r2SCAN+D3(BJ) gives a neutral Se vacancy in SnPtS2Se2 (space group P2/m) (24-atom cell) an average outward displacement of the defect's nearest neighbors of 0.071 Å and a maximum displacement of a host atom from its unrelaxed position of 0.238 Å.
DFT (PBEsol) gives a film with its surfaces parallel to the (100) planes of SrAl₄ (around 11 angstroms thick, outermost aluminum swapped out for gallium) a theoretical electronic band gap of 0.0 eV.
LAK predicts that the neutral point defect V_S (site 2 of 2) in ordered MgS₀.₅Se₀.₅ (space group R3m, #160) (32-atom supercell, elemental reference states) (remark: doubtful: it includes the strain energy of another functional's geometry) has a formation energy E_f of 5.1 eV.
hybrid DFT (HSE06) gives the (010) surface plane of ordered CdS₀.₂₅Se₀.₇₅ (space group Cm, #8) (10.6 Å thick) an IP of 6.4 eV.
vdW-DF-cx predicts that a freestanding sheet of BN (space group P-6m2, #187) (4L) (remark: doubtful) has a CBM depth below vacuum of 1.9 eV. In the lab, BN (cubic, F-43m) shows an electron affinity of -0.3 eV.
MACE-MPA-0+D3(BJ) (machine-learned potential) predicts that β-H₂CdO₂ has a mean atomic volume of 10 Å³/atom. Experimentally, H2CdO2 (Cm) has a volume of 9.85 Å³/atom (diffraction).
WC predicts that P substituting for B in hexagonal ReB2 (space group P63/mmc) (25% P) has a density of electronic states g(E) within roughly 0.4 eV on either side of the Fermi level of 0.324 states/eV per atom.
DFT (PBEsol) predicts that NiFe (space group C2/m) has a density of electronic states g(E) within roughly 0.2 eV on either side of the Fermi level of 0.865 states/eV per atom, an average Fermi velocity of 3.000 10⁵ m/s, a spin polarisation near the Fermi level of -56.82 % and a largest local magnetic moment (spin contribution) of 2.526 μB. Measurements on Fe0.5Ni0.5 (alloy, Fm-3m) find an ordered moment of 2.54 μB (single crystal, for Fe, 300 K, disordered, neutron scattering).
SevenNet-l3i5 (machine-learned potential) gives Al₂Cl₅F (space group I4/mmm, #139) a Debye temperature derived from elastic moduli of 445.1 K.
DFT (r2SCAN) gives a (001) film of NiSi (about 14 Å thick, with Co for the outermost Ni) a density of electronic states g(E) within roughly 0.2 eV on either side of the Fermi level of 0.273 states/eV per atom.
DFT (r2SCAN) gives the (010) surface plane of InGaAlP₃ (space group Imm2, #44) (5.9 Å thick) a CBM depth below vacuum of 4.8 eV.
DFT (r2SCAN) predicts that the (11-20) surface plane of MgReN₂ (space group P6₃/mmc, #194) (5.8 Å thick) has an average nearest-neighbor distance ⟨dNN⟩ of 2.011 Å, a z_max − z_min of the slab's atomic positions of 4.572 Å and a min. internuclear distance of 1.924 Å.
optB88-vdW gives Au2P3TeI2 (space group Pm) (remark: doubtful: the cell and its end members may not have kept one structure) a formation energy referenced to the Pmma phases of AuTe₂I and AuP₂I of 15.56 meV per atom.
DFT (PBE) gives ZrPtSiGe (space group Pmn2₁, #31) a heat of formation of -0.6 eV atom⁻¹.
DFT (PBEsol) gives the point defect C_N (next to 2 Hf and 4 Zr) in ordered Hf₀.₇₅Zr₀.₂₅N (space group P4/mmm, #123) (1 out of 16) a substitution energy of 1.7 eV.
PBE+D4 gives the (11-20) surface plane of ordered Mg₀.₅Cd₀.₅Te (space group P3m1, #156) (9.2 Å thick) an IP of 5.6 eV.
DFT (PBE) gives Sc₂AlN₃ (space group P-3m1, #164) a highest Gamma-point phonon wavenumber of the calculated cell of 685.7 cm^-1.
DFT (PBEsol) predicts that the neutral point defect V_Nb (site 1 of 2) in ordered Ta₀.₄Nb₀.₆N (space group P-6m2, #187) (calculated in a cell of 40 atoms) has a density of electronic states g(E) within roughly 0.4 eV on either side of the Fermi level of 0.231 states/eV per atom.
DFT (PBE) gives the point defect Al_Zn (site 2 of 2) in MgZn₅O₆ (space group P31m, #157) (1 out of 15) a theoretical max. energy gap near EF of 1.107 eV and a theoretical E_LUMO − E_HOMO of 0.000 eV.
MACE-MPA-0 (machine-learned potential) predicts that Ge substituting for Ni in PtNiCuAl3 (space group R3m) (1 in 4) has a substitution energy of -0.8 eV.
DFT (PBEsol) gives L12 PtAu₃ a density ρ of 19.54 g cm⁻³, an average nearest-neighbor distance ⟨dNN⟩ of 2.869 Å, a cell length a of 4.058 Å, an avg. distance from Pt to its 12 NNs of 2.869 Å and an avg. distance from Au to its 12 NNs of 2.869 Å.
DFT (LDA) predicts that the neutral point defect Sbᵢ in InGa₅P₅Sb (space group P3m1, #156) (36-atom supercell, elemental reference states) (remark: doubtful) has a formation energy E_f of 3.1 eV.
DFT (PBE) gives the (100) surface plane of AgCuS (space group Cmcm, #63) (7.8 Å thick) a specific surface energy of 0.2 J m-2.
DFT (PBE) predicts that Ta2MoCo (space group Fm-3m) has a heat of formation of -0.1 eV atom⁻¹.
DFT (PBE) gives CoWP (space group Pnma, #62) a heat of formation of -0.4 eV atom⁻¹.
HSE06@PBE gives the neutral point defect In_Al in ordered InGa₀.₅Al₀.₅O₃ (space group R3, #146) (calculated in a cell of 40 atoms) a theoretical max. energy gap near EF of 3.725 eV and a theoretical E_LUMO − E_HOMO of 3.725 eV.
DFT (PBEsol) predicts that the (010) surface plane of M-YTaO₄ (space group C2/c, #15) (16.6 Å thick) (remark: doubtful: it includes the strain energy of another functional's geometry) has a specific surface energy of 1.6 J m-2.
DFT (PBE) predicts that alpha-cristobalite GeO2 (space group P41212) (remark: doubtful: it includes the strain energy of another functional's geometry) has a heat of formation of -1.5 eV atom⁻¹. In the lab, GeO2 (phase not stated) shows a formation enthalpy of -580 kJ/mol (298 K).
DFT (PBE) gives the point defect Sc_Zr (site 2 of 4) in Zr₄PtPd₃Si₄ (space group Pm, #6) (1 out of 8) a substitution energy of 0.1 eV.
DFT (PBEsol) gives a freestanding sheet of MoSTe (remark: doubtful) an IP of 4.5 eV.
hybrid DFT (HSE06) predicts that the (11-20) surface plane of HfZr₂S₆ (space group P-3m1, #164) (9.4 Å thick) has a CBM depth below vacuum of 4.6 eV.
DFT (PBE) predicts that Ce substituting for Al in GaAlO3 (space group R32) (1 in 8) has a net spin magnetization integrated over the cell of 0.927 μB and a largest local magnetic moment (spin contribution) of 0.869 μB.